Calculated properties

At the DFT (PBEsol) level, NiSbS (space group P213) (+1.6% biaxial strain in the (001) plane) shows a mean density of states in a window of roughly ±0.4 eV centred on E_F of 0.451 states/eV per atom, a strain-induced change in total energy of 5.686 meV per atom and an average of the two in-plane principal stresses (tension taken as positive) of 3.502 GPa.
At the DFT (PBEsol) level, a sheet of ZrSnTe4 shows a WF of 5.24 eV.
According to DFT (PBEsol), Al2CS (space group R3m) (+1% uniaxial strain along [1-100], other dimensions held) has a computed energy band gap of 0.76 eV.
At the r2SCAN meta-GGA level, a two-dimensional crystal of Sb2Se2Te shows a computed minimum direct band gap of 1.102 eV.
At the DFT (PBE) level, CuBi2InSe5 (space group P3m1) (remark: doubtful: it includes the strain energy of another functional's geometry) shows an E_f of -0.32 eV/atom.
At the CHGNet 0.3.0 (machine-learned potential) level, WSn3O8 (space group P2, #3) shows an isotropic shear modulus μ (Hill approximation) of 30.98 GPa, a Hill Young's modulus E_H of 73.92 GPa, a Poisson's ratio (Voigt–Reuss–Hill average) of 0.193, a longitudinal acoustic velocity (polycrystalline average) of 3.410 km s⁻¹, an aggregate shear-wave velocity V_S of 2.103 km s⁻¹ and a Θ_D (elastic) of 292.3 K.
According to DFT-LDA, Zn2SO4 (space group P2/c, #13) (+0.75% biaxial strain in the (001) plane) has a cell volume per atom of 13.4 A^3/atom.
At the DFT (PBEsol) level, alpha-zirconium (space group P63/mmc, #194) shows a single-crystal elastic constant C33 of 172.8 GPa, a single-crystal elastic constant C44 of 22.25 GPa, a Poisson's ratio (Voigt–Reuss–Hill average) of 0.357, a longitudinal acoustic velocity (polycrystalline average) of 4.564 km s⁻¹, an aggregate shear-wave velocity V_S of 2.151 km s⁻¹ and a Θ_D (elastic) of 255.3 K. In the lab, Zr (P63/mmc) shows a C33 of 164.8 GPa (single crystal, ultrasonic), a C44 of 32.14 GPa (α (hcp), single crystal, 298 K, adiabatic), a Poisson's ratio of 0.33 (298 K, crystal bar), a longitudinal speed of sound of 4.65 km/s (polycrystal, 293 K), a transverse speed of sound of 2250 m/s (hexagonal, 298 K) and a Debye temperature of 275.9 K (polycrystal, from elastic constants, from ultrasonic speeds of sound).
At the DFT-LDA level, ZrSeTe (space group P63mc, #186) shows a cell volume per atom of 26.3 A^3/atom.
According to DFT-LDA, GaBP2 (space group R3m, #160) has a single-crystal elastic constant C33 of 293.9 GPa and a single-crystal elastic constant C44 of 76.27 GPa.
At the DFT (PBEsol) level, Ni5Pt4Fe2Mn (space group Pmm2, #25) shows a maximum distance from Ni to its first-shell neighbors of 2.707 angstrom.
According to PET-MAD-S 1.6+D3(BJ) (machine-learned potential), a two-dimensional crystal of boron nitride has a mean 2D Young's modulus of 247.8 N/m.
At the MACE-MPA-0 (machine-learned potential) level, TiSiC2 (space group Cm) (at 1.5 GPa) shows a cell volume per atom of 11.6 A^3/atom.
According to MACE-MPA-0 (machine-learned potential), AlGa2InO6 (space group Cm, #8) (remark: without LO-TO splitting) has a highest-frequency Γ mode without LO–TO splitting of 706 1/cm.
According to SCAN, pyrite-type HAlO2 (+2.4% uniaxial strain along [001]) has a conduction-band effective mass of 0.38 m_e.
At the SCAN level, manganese monosilicide (space group F-43m, #216) (remark: doubtful: it includes the strain energy of another functional's geometry) shows an energy difference ΔE with respect to the P213 phase of 1043 meV per atom.
At the DFT (PBE) level, ZrHfCu2 (space group Pmma) shows an a-axis length of 4.136 angstrom, a lattice constant b of 3.224 angstrom, a cell length c of 10.43 angstrom, a calculated density of 9.473 g cm⁻³, a mean NN distance of 2.651 angstrom and a d_min(Hf–first shell) of 2.754 angstrom.
At the DFT-LDA level, SnCaCl4 (space group P4/nmm, #129) (at 1 GPa) shows a harmonic average of the effective mass of holes over crystal directions of 1.290 m_e.
According to DFT-LDA, MgTiO3 (space group P4mm) (at 15 GPa) (remark: doubtful) has a harmonic average of the effective mass of holes over crystal directions of 1.378 m_e.
According to DFT (PBEsol), elemental silver has a Fermi-surface average of v_F of 14.19 10⁵ m/s, an isotropic shear modulus μ (Hill approximation) of 34.93 GPa, a Hill Young's modulus E_H of 95.47 GPa, a single-crystal elastic constant C11 of 144.0 GPa, a single-crystal elastic constant C12 of 107.0 GPa and a single-crystal elastic constant C44 of 53.36 GPa. Experimentally, it has a shear modulus of 30.3 GPa (293 K, isotropic aggregate), a Young's modulus of 81 GPa, a C11 of 124 GPa (A1, single crystal, 298 K, adiabatic), a C12 of 92 GPa (fcc) and a C44 of 46.1 GPa (single crystal).
At the DFT-LDA level, a sheet of Nb3WS4Se4 shows a mean NN distance of 2.453 angstrom, a thickness t measured between outermost atomic centres of 3.337 angstrom, an a-axis length of 6.620 angstrom and a mean distance d_avg of the 6 nearest atoms from the Nb site of 2.506 angstrom.
According to MACE-MPA-0 (machine-learned potential), InTa4Te4Se4 (space group F-43m, #216) has an isotropic shear modulus μ (Hill approximation) of 16.94 GPa, a Hill Young's modulus E_H of 45.95 GPa, a single-crystal elastic constant C11 of 72.50 GPa, a single-crystal elastic constant C12 of 43.82 GPa, a single-crystal elastic constant C44 of 18.93 GPa and a Poisson's ratio (Voigt–Reuss–Hill average) of 0.356.
According to DFT (PBE), layered hexagonal aluminum nitride (remark: doubtful) has a low-frequency dielectric constant of 23.3. In experiments on AlN (2H, P63mc), the static permittivity is 8.5.
According to SevenNet-0 (machine-learned potential), WMoC2 (space group Pmm2) (-1.6% uniaxial strain along [010]) has a strain-induced change in total energy of 2.822 meV per atom and a tension-positive uniaxial stress of -5.425 GPa.
According to GFN1-xTB (tight binding), Ga3AlAs4 (space group P-4m2) has a cell volume per atom of 23.4 A^3/atom.
According to DFT (PBE), PbSc2MgO6 (space group Imm2, #44) has a harmonic average of the effective mass of holes over crystal directions of 1.107 m_e.
At the PBE+D3(BJ) level, MoWSe4 (space group P-6m2, #187) (+1.5% biaxial strain in the (0001) plane) shows an ε_zz (z normal to the (0001) plane) of -0.578 %.
According to DFT (PBE), GaZnS2Cl (space group P2/m, #10) has a d_min(Cl–first shell) of 2.714 angstrom and a maximum distance from Cl to its first-shell neighbors of 2.714 angstrom.
At the PET-OMAD-S (machine-learned potential) level, In4SbP3 (space group P-43m, #215) (+1.5% biaxial strain in the (001) plane) shows a strain-induced change in total energy of 2.809 meV per atom and an average of the two in-plane principal stresses (tension taken as positive) of 1.049 GPa.
At the SevenNet-0 (machine-learned potential) level, corundum-type indium(III) oxide (space group R-3c, #167) (-0.5% biaxial strain in the (10-10) plane) shows a cell volume per atom of 13.2 A^3/atom. In the lab, unstrained In2O3 (R-3c) shows a volume of 12.61 Å³/atom (diffraction).
At the rev-vdW-DF2 level, 1T-tantalum diselenide (space group P-3m1, #164) (+2% biaxial strain in the (0001) plane) (remark: without LO-TO splitting) shows a highest-frequency Γ mode without LO–TO splitting of 252 1/cm.
At the DFT (PBE) level, L21 InCo2Fe (-2% uniaxial strain along [111]) shows a net spin moment of 1.28 μB per atom.